Q: What does r2SCAN+rVV10 shifted to the HSE06 gap give for Cs₃KAu₂Sb₂ (cesium potassium gold antimonide) [Pm, no. 6]?
A: The theoretical absorption onset energy minus bandgap is 0.12 eV, the direct absorption onset at α = 10 μm⁻¹ is 2.16 eV, the α_dir(589 nm) is 6.8 per μm and the ideal PCE at 0.5 μm absorber thickness (direct transitions only) is 26.4 %.

Task: estimate the DFT (r2SCAN) result for intermetallic Pd₅Au₄Al₄ [I4/m, no. 87].
Answer: Pd 4d orbital occupancy per atom 9.4, centre of gravity of the occupied Pd 4d states with respect to the Fermi energy -3.39 eV, Au 5d orbital occupancy per atom 9.6, centre of gravity of the occupied Au 5d states with respect to the Fermi energy -5.33 eV, Al 3p orbital occupancy per atom 2.2 and centre of gravity of the occupied Al 3p states with respect to the Fermi energy -4.42 eV

Q: What does DFT (r2SCAN) give for Y6RhP2Se3 [C2/m]?
A: The resistivity × MFP, worst axis is 53.7 ×10⁻¹⁶ Ω m².

Q: What does DFT (r2SCAN) give for SrIr₄Ge₆ (strontium iridium germanide) [I4̄2m, no. 121]?
A: The zz component of the Sr electric-field-gradient tensor in its principal axis system is 9.84 ×10²¹ V/m², the EFG asymmetry parameter η at the Sr site is 0.00, the absolute value of the nuclear quadrupole coupling constant of strontium is 72.6 MHz and the highest-frequency Sr NQR line is 12.1 MHz.

Q: What does DFT (r2SCAN) give for silver copper sulfide [Pnma, no. 62]?
A: The r2SCAN gap without SOC is 0.65 eV.
Measurements on AgCuS (room-temperature orthorhombic (beta), Cmc21) find a band gap of 0.9 eV (optical diffuse reflectance).

Q: What does DFT (r2SCAN) give for CaRhCuGe2 [I-4m2]?
A: The density of electronic states at ε_F is 0.53 per eV per atom.

Q: What does DFT (r2SCAN) give for intermetallic V₂CuAl [P2₁/m, no. 11]?
A: The elastic tensor component C11 is 247 GPa, the elastic tensor component C12 is 155 GPa, the elastic tensor component C13 is 69.5 GPa, the elastic tensor component C22 is 233 GPa, the elastic tensor component C23 is 117 GPa and the elastic tensor component C33 is 304 GPa.

Task: estimate the r2SCAN+rVV10 shifted to the HSE06 gap result for Na2AgBr3 [Immm].
Answer: direct absorption onset at α = 1 μm⁻¹ 4.83 eV, theoretical absorption onset energy minus bandgap 1.31 eV, direct absorption onset at α = 10 μm⁻¹ 5.10 eV, α_dir(589 nm) 0.00 per μm and ideal PCE at 0.5 μm absorber thickness (direct transitions only) 0.0 %

Task: estimate the DFT (r2SCAN) result for intermetallic BaSrMg₂ [Fm3̄m, no. 225].
Answer: bulk elastic modulus 19 GPa

Q: What does DFT (r2SCAN) give for intermetallic Zr₂Pt [Pnma, no. 62]?
A: The DOS at the Fermi level (SOC included) is 0.73 per eV per atom and the E_coh with spin-orbit coupling is 6.26 eV per atom.

Task: estimate the DFT (r2SCAN) result for intermetallic BaIn₂Sn₃ [P6/mmm, no. 191].
Answer: theoretical band gap in the presence of spin-orbit coupling 0.00 eV

Q: What does r2SCAN+rVV10 give for C₁₄H₁₂N₂O₄SZn [P1̄, no. 2]?
A: The mean N Bader volume is 12.7 Å³, the mean H Bader volume is 6.4 Å³, the mean Zn Bader volume is 10.9 Å³, the mean C Bader volume is 9.6 Å³, the mean O Bader volume is 16.8 Å³ and the mean S Bader volume is 3.6 Å³.

Q: What does DFT (r2SCAN) give for Mg₃Pd₇As₄ (magnesium palladium arsenide) [C2/m, no. 12]?
A: The real part of the dielectric function at 633 nm is -3.9 and the imaginary part of the relative permittivity at 633 nm is 18.

Task: estimate the DFT (r2SCAN) result for CaPdTe (calcium palladium telluride) [P6₃/mmc, no. 194].
Answer: shear modulus 21.8 GPa, Young's modulus (Y) 58.8 GPa, Poisson ratio (ν) 0.35, theoretical density 6.29 g/cm3, bulk modulus 56.9 GPa and A^U 0.97

Task: estimate the r2SCAN+U result for AcCrMoO6 [P312].
Answer: density-of-states mass of conduction electrons 1.5 m_0, CB effective density of states at 300 K 4.7e+19 cm^-3, E(next same-spin CB) − E(lowest CB) 0.20 eV, energy distance to the bottom of the conduction band of opposite spin 0.19 eV, effective mass of holes 2.0 m_0 and density-of-states mass m_d* for holes 1.9 m_0

Q: What does DFT (r2SCAN) give for La₂ScGaO₆ (lanthanum scandium gallium oxide) [P2₁/c, no. 14]?
A: The conduction-band effective mass is 4.80 m_0.